Calculated properties

When lithium iodide (LiI) (Fm-3m, No. 225) is calculated with HSEsol (remark: without LO-TO splitting), the highest phonon wavenumber at q = 0 (without LO–TO splitting) is 143 cm-1. In experiments on LiI (Fm-3m), the highest zone-centre phonon is 144 cm⁻¹ (film, far-infrared transmission).